We ran PBEsol+DMFT on the (100) surface of Ir2CoNi (I-4m2) (3.6 Å film) and found that its largest screened d-shell local moment in the paramagnetic phase is 1.365 Bohr magnetons, its largest equal-time local magnetic moment of any d shell is 1.812 Bohr magnetons and its quasi-particle mass in units of the bare band mass is 2.379.

When iron incorporated on the copper sublattice (6-fold site) in η-carbide-type Cu3Ti3O (1-in-12 replacement) is calculated with PBEsol, the energy of substitution is 0.23 eV.

When Cd substituting for Al (site 2 of 3) in Al3P2As (Cmc21) (1 in 36) is calculated with HSE06 (remark: doubtful), the energy of substitution is 2.26 eV.

When a neutral potassium vacancy in CuKH2 (I-42d, No. 122) (vs. pure elements, 32 atoms/cell) is calculated with AM05 (remark: doubtful: it includes the strain energy of another functional's geometry), the formation energy E_f is 1.44 eV.

We ran MACE-MPA-0 (machine-learned potential) on a neutral Si vacancy (next to 4 Si) in Sn4GeSi3 (R3m) (32-atom cell, from the pure elements) and found that its formation energy E_f is 1.58 eV.

When A15 W is calculated with EAM (force field), the atomic volume is 15.2 Å³ per atom. As measured, it has a volume of 16.42 Å³/atom (diffraction).

When the Ag2Au4Ca(101) surface (I4/mmm, No. 139) (slab thickness = 12.8 Å) is calculated with r²SCAN+SOC, the WF is 4.63 eV.

We ran r²SCAN+SOC on Au substituting for Ir (site 2 of 4) in La3Ir8In (Cm) (1 in 24) and found that its DOS near EF (about ±0.4 eV) is 0.816 states/eV per atom.

We ran r2SCAN on the NiCo5Fe6(10-10) surface (P-3m1, No. 164) (slab thickness = 3.4 Å) (remark: doubtful: the result may have an error that comes from the set-up or the analysis) and found that its largest local magnetic moment (spin contribution) is 3.203 Bohr magnetons.

When GdNi2Pd2In (Imm2) is calculated with PBEsol, the average distance from Pd to its 6 nearest neighbors is 2.591 Å.

When SrAg2Al2 (I4/mmm) is calculated with rev-vdW-DF2 (remark: doubtful: it includes the strain energy of another functional's geometry), the ΔHf is -0.27 eV/atom.

When CdHg3ZnS5 (Cm) is calculated with TPSSh, the calculated largest eigenvalue gap in the neighborhood of the Fermi level is 0.781 eV and the calculated E_gap (HOMO-LUMO) is 0.781 eV.